| Formula | Space group | System | experiment | Functional | Remark | Result |
|---|---|---|---|---|---|---|
| Ca1 Hf1 O6 Sn1 Sr1 | F-43m | - | - | r2SCAN | - | theoretical density 6.439 g cm⁻³; mean distance to the closest neighbouring atom 2.198 Å; cell length a 8.130 Å; average nearest-neighbor distance at the 6-coordinate Sn site 2.028 Å |
| SnSiGe2 | P-4m2 | +3.6% uniaxial strain along [001], other dimensions held | - | PET-MAD-S 1.6 (machine-learned potential) | - | frequency of the lowest Γ-point optical mode (negative values denote imaginary frequencies) 50.90 cm⁻¹ |
| beta-tellurium trioxide | - | 15 GPa | - | GW (G0W0@PBE) | - | computed Eg (direct) 3.280 eV |
| ordered Hf0.5Ti0.5N | P4/mmm | - | - | PBEsol | - | bulk modulus B 285 GPa |
| Al2 Ga1 N2 P1 | P2_1 | - | - | HSE06@PBE | - | computed Eg (direct) 3.602 eV |
| Ag1 Nb1 | P4/mmm | - | - | PBE | - | N(E) within ~0.2 eV of EF 0.931 states/eV per atom; average electron speed at the Fermi level 5.487 10⁵ m/s |
| Hf1 O8 Si3 | C2 | - | - | PBEsol | - | V/N 18.0 Å^3/atom |
| wurtzite indium arsenide | - | biaxially strained by -1% in the (0001) plane | InAs (P63mc): highest zone-centre phonon = 217.2 cm⁻¹ (nanostructure, 78 K, Raman scattering) | PBEsol | without LO-TO splitting | highest Γ-point phonon frequency 215 cm⁻¹ |
| Mg2 N4 Si1 Sn1 | I-4 | biaxially strained by -1% in the (001) plane | - | PBE+D3 | - | average electron effective mass 0.27 m₀ |
| ordered Ca2Sb0.5As0.5 | I4mm | - | - | r2SCAN | doubtful: the gap is so narrow that the bands may be crossed or inverted | computed band-gap energy 0.08 eV |
| hexagonal close-packed rhodium | - | 3 GPa | - | PET-OMat-S (machine-learned potential) | without LO-TO splitting | highest Γ-point phonon frequency 243 cm⁻¹ |
| molybdenum diselenide | - | ultrathin sheet, in the MoS2 lattice | - | HSE06@PBE | - | computed Eg (direct) 2.589 eV |
| Ge1 Hf3 O8 | Cmmm | - | - | r2SCAN | - | cell length a 7.054 Å; cell length b 9.955 Å; c 3.507 Å; theoretical density 9.927 g cm⁻³; mean distance to the closest neighbouring atom 2.123 Å; d_min(O–first shell) 2.097 Å |
| nickel diarsenide | Pa-3 | in the PtAs2 lattice | unstrained NiAs2 (β, rammelsbergite, marcasite type, Pnnm): band gap = 0.05 eV (ceramic, thermal gap, approximate, from data at 400-500 K, resistivity vs temperature) | HSE06 | - | computed band-gap energy 0.00 eV |
| Al1 Cu1 In1 | Amm2 | - | - | PBE | - | cell length a 9.047 Å; cell length b 5.140 Å; c 9.111 Å; theoretical density 6.439 g cm⁻³; mean distance to the closest neighbouring atom 2.665 Å; d_min(Cu–first shell) 2.568 Å |
| S1 Se1 Sn1 | - | ultrathin sheet | - | optB88-vdW | doubtful | conduction band minimum below the vacuum level 5.98 eV |